Calculated properties

formula, symmetry, case, measured, functional, remark, result
L12 GaPt3, -, -, "a = 3.892 Å (γ', AuCu3 type)", r2SCAN, the lattice has imaginary phonons at 295 K in one or more functionals, lattice parameter a 3.908 Å
Sc3OsC4, Immm, axes a < b < c, "a = 3.327, b = 4.479, c = 12.357 Å (293 K, diffraction, on the paper's own axes)", r2SCAN, -, lattice parameter a 3.341 Å; b 4.472 Å; c lattice constant 12.345 Å